Pb3SiO5 (P-1, triclinic); PBE; E_form: -1.62 eV per atom
Li2TiTe3 (C2/m); r2SCAN+rVV10; E_form: -0.94 eV per atom
MoCoSr2O6 (Fm-3m, cubic); r2SCAN+U; E_form: -2.49 eV per atom [experiment: MoCoSr2O6 (I4/m): formation enthalpy = -2423 kJ/mol (powder, 298.15 K, drop solution calorimetry)]
Sn3Sr3RbCl13 (R3, rhombohedral); HSEsol; E_form: -1.88 eV per atom
Au3Na4 (P6/mmm, hexagonal); r2SCAN; E_form: -0.28 eV per atom
paraelectric lithium tantalate; HSE06; E_form: -2.79 eV per atom [experiment: LiTaO3 (hexagonal, R3c): formation enthalpy = -1419.2 kJ/mol (298 K)]
VCuF6 (P-1, triclinic); r2SCAN; E_form: -2.66 eV per atom
AgRbC2 (P4/mmm, tetragonal); r2SCAN; E_form: 0.33 eV per atom
TaTlSBr4 (C2, monoclinic); vdW-DF-cx; E_form: -0.87 eV per atom
CsFeGeO4 (P63); r2SCAN; E_form: -1.84 eV per atom
Ni2NaSi2 (I4/mmm, tetragonal); r2SCAN; E_form: -0.30 eV per atom
SnGa2Ge2Te3 (R3m, rhombohedral); r2SCAN+rVV10; E_form: -0.25 eV per atom
SnAuK (P63/mmc, hexagonal); PBE; E_form: -0.24 eV per atom
K2SiP2 (Ibam); PBE; E_form: -0.51 eV per atom
Ru3O5F (Cmmm); PBE; E_form: -1.05 eV per atom
VLi2Cl4 (Cmmm, orthorhombic); r2SCAN; E_form: -1.92 eV per atom
Al3AuNi (P3m1, trigonal); r2SCAN; E_form: -0.50 eV per atom
PtMnO2 (C2/m, monoclinic); r2SCAN; E_form: -1.40 eV per atom
V4S3Br2 (P-3m1, trigonal); r2SCAN+rVV10; E_form: -1.23 eV per atom
VLuGe (I4/mmm, tetragonal); r2SCAN; E_form: -0.68 eV per atom
BiNi3RbS2 (R-3m, rhombohedral); r2SCAN+rVV10; E_form: -0.44 eV per atom
KBF2O2H2 (C2/c, monoclinic); r2SCAN+rVV10; E_form: -2.26 eV per atom
InKSe2 (I-42d, tetragonal); r2SCAN+rVV10; E_form: -1.06 eV per atom
Sc2CuNaS4 (R3m, rhombohedral); r2SCAN; E_form: -1.75 eV per atom
D019 PtCo3; PBE; E_form: -0.09 eV per atom
L12 AlPt3; r2SCAN; E_form: -0.72 eV per atom [experiment: AlPt3 (P4/mbm): formation enthalpy = -0.7255 eV/atom (quoted from the de Boer 1988 and Pretorius 1991 compilations)]
AgKO2 (Pmmm, orthorhombic); r2SCAN; E_form: -0.78 eV per atom
Co2BaP4 (I4/mmm, tetragonal); r2SCAN; E_form: -0.68 eV per atom
MoAgF8 (I-4m2, tetragonal); r2SCAN+U; E_form: -2.14 eV per atom
Zr5Si3 (I4/mcm, tetragonal); r2SCAN; E_form: -0.84 eV per atom [experiment: Zr5Si3 (P63/mcm): formation enthalpy = -613 kJ/mol, or -0.794 eV/atom]
Cr2PrSi2C (P4/mmm, tetragonal); PBE; E_form: -0.41 eV per atom
TiBaTeO6 (P312, trigonal); r2SCAN; E_form: -2.45 eV per atom